Benchmark for Ce6Mg23Sb (Fm-3m)

### Volume
| source | value | notes |
|---|---|---|
| DFT-r2SCAN | 26.08 Å³/atom | calculated |
| expt. | 26.08 Å³/atom | 298 K, diffraction |